r²SCAN predicts that Mg4Se2SnTe3 (R3m) (-1% (0001) biaxial strain) (remark: without LO-TO splitting) has a highest zone-center phonon of 297 cm-1.

LC-ωPBE predicts that Sc3GaN4 (C2/m) has a calculated band gap of 6.5 eV.

CAM-B3LYP predicts that MgO3Zn2 (P3m1) (+3% (0001) biaxial strain) has a calculated smallest direct gap of 5.996 eV. In experiments on MgO3Zn2 (alloy, P63mc), the band gap is 3.99 eV (film, optical transmission).

N12 predicts that InAl3B2P6 (P3m1) has a volume of 18 Å³/atom.

PBEsol predicts that InGaTe2 (I4/mcm) (-1% uniaxial strain along [100]) has an energy relative to the unstrained cell of 0.347 meV/atom and a uniaxial stress, positive in tension of -0.394 GPa.

MS2 predicts that AgRh2Zn3 (P4/mmm) has a volume of 14 Å³/atom.

r2SCAN+D3(BJ)-ATM predicts that CsF6HgLi (P312) has a density of states within about 0.2 eV of the Fermi level of 1.088 states/eV per atom.

optB88-vdW gives GeIBr2 (C2/m) (remark: doubtful) an electron effective mass of 1.15 m_e.

PET-OMAD-S (machine-learned potential) gives AlGa (Cm) a highest zone-centre vibration of the computed cell of 379.4 cm⁻¹.

LDA predicts that BiOS2Sb (P4/nmm) ((001)-plane biaxial strain: +3%, cell clamped out of plane) has an energy relative to the unstrained cell of 24.23 meV/atom and a mean in-plane stress, positive in tension of 6.128 GPa.

HSE06 predicts that O7Sc3Ta (C2221) has a formation energy of -3.4 eV/atom.

rev-vdW-DF2 predicts that CsKZrF6 (P312) has a calculated band gap of 6.7 eV.